Simulation summary

Formula	Space group	Theory	Atomic volume [A^3/atom]	experiment
orthorhombic CaCl2	Pnnm	PET-OMATPES (a learned potential that was trained on r2SCAN), at its own relaxed structure and not DFT's	28.2	volume = 28.09 Å³/atom (diffraction)